Computed values

1. cubic Ru₂Ta (Fd3̄m): GGA-PBEsol average volume per atom 15.1 Å³ per atom
2. trigonal ordered IrPdGe₀.₅Si₀.₅ (P3m1): GGA-PBE average volume per atom 15.2 Å³ per atom
3. orthorhombic vanadium monoselenide (Cmcm), +2% biaxial strain parallel to (001): MACE-MPA-0 (machine-learned potential) (remark: doubtful: it relaxed to a cell whose proportions differ from the given one's by over 8%) average volume per atom 18.2 Å³ per atom; vs experimental value: unstrained VSe (P63/mmc): volume 16.59 Å³/atom (diffraction)
4. Ba2ZrRuO6 (P4/mmm): GGA-PBEsol (remark: not the ground state) average volume per atom 13.7 Å³ per atom
5. rutile-type zirconium dioxide: rigid-ion Morse (force field) average volume per atom 12.8 Å³ per atom; vs experimental value: ZrO2 (P21/c): volume 11.70 Å³/atom (diffraction)
6. tetragonal LiInO (P4/mmm), +0.8% biaxial strain parallel to (110): DFT-LDA average volume per atom 12.8 Å³ per atom
7. cubic lithium bismuthide: PBEsol+SOC average volume per atom 18.4 Å³ per atom
8. tetragonal Ni₃Pt₂CoSi₆ (P4mm), -1% biaxial strain parallel to (001): GGA-PBEsol average volume per atom 12.2 Å³ per atom
9. trigonal ordered In₀.₅Al₀.₅N (P3m1), under uniaxial strain of +2% in the [0001] direction: GGA-PBE average volume per atom 13.4 Å³ per atom
10. trigonal PbVCSn (P3m1), at 12 GPa: PET-OMat-S (machine-learned potential) average volume per atom 18.0 Å³ per atom
11. Sn2F3I (Cmcm): PET-MAD-S 1.6 (machine-learned potential) average volume per atom 22.9 Å³ per atom; vs experimental value: volume 22.97 Å³/atom (diffraction)
12. tetragonal ZnSnCaO₃ (P4mm): rev-vdW-DF2 average volume per atom 15.6 Å³ per atom
13. monoclinic SnNbO₄ (P2/c): MACE-MPA-0 (machine-learned potential) average volume per atom 13.2 Å³ per atom
14. Li2CdSiSe4 (I-4): PBE+D3(BJ) average volume per atom 23.7 Å³ per atom
15. trigonal NiCoTiSi₆ (P3m1), under uniaxial strain of +1% in the [112̄0] direction: GGA-PBE average volume per atom 14.3 Å³ per atom
16. cubic CuAl₃ (Pm3̄m): EAM (force field) average volume per atom 15.6 Å³ per atom
17. cubic AuK₂PCl₆ (Fm3̄m): PET-OMat-S (machine-learned potential) average volume per atom 26.4 Å³ per atom
18. γ-TiAl (P4/mmm), +1.2% biaxial strain in the (100) plane: MEAM (force field) average volume per atom 16.7 Å³ per atom
19. FeSi-type RuSi (P213): SevenNet-l3i5 (machine-learned potential) average volume per atom 13.4 Å³ per atom
20. Sr2TiMoO6 (P4/mmm): GGA-PBEsol average volume per atom 12.1 Å³ per atom
21. tetragonal SnMgSe₂ (P4mm): rev-vdW-DF2 average volume per atom 27.3 Å³ per atom
22. tetragonal InMn₂NaS₄ (I4̄2m): PBE+U average volume per atom 25.1 Å³ per atom
23. glaserite-type K₁.₅Na₀.₅SeO₄ (P3̄m1): SevenNet-0+D3(BJ) (machine-learned potential) average volume per atom 16.2 Å³ per atom; vs experimental value: volume 16.29 Å³/atom (diffraction)
24. tetragonal HfPbSb₂S₂ (P4mm): GGA-PBE average volume per atom 24.9 Å³ per atom
25. monoclinic ordered NaTa₀.₅Nb₀.₅O₃ (Pm): GGA-PBEsol average volume per atom 12.3 Å³ per atom
26. 3R-WS2 (R3m): DFT-LDA average volume per atom 17.1 Å³ per atom; vs experimental value: volume 17.74 Å³/atom (diffraction)
27. Ga6PAs5 (Cm), -0.75% biaxial strain in the (001) plane: GFN1-xTB (tight binding) average volume per atom 23.5 Å³ per atom
28. trigonal HgCd₂S₂Se (P3m1): PBE+D3(BJ) average volume per atom 26.9 Å³ per atom
29. orthorhombic HfFeNaO₄ (Pmc2₁): PBE+U average volume per atom 11.7 Å³ per atom
30. rhombohedral Ga₂NP (R3m), under uniaxial strain of -0.8% in the [0001] direction: MACE-MPA-0 (machine-learned potential) average volume per atom 16.1 Å³ per atom
31. rhombohedral TaCuO₃ (R3̄c), at 4 GPa: GGA-PBE average volume per atom 11.1 Å³ per atom
32. marcasite-type RuAs2 (Pnnm), -0.75% uniaxial strain along [010]: GGA-PBE average volume per atom 17.2 Å³ per atom; vs experimental value: unstrained RuAs2 (Pnnm): volume 16.61 Å³/atom (diffraction)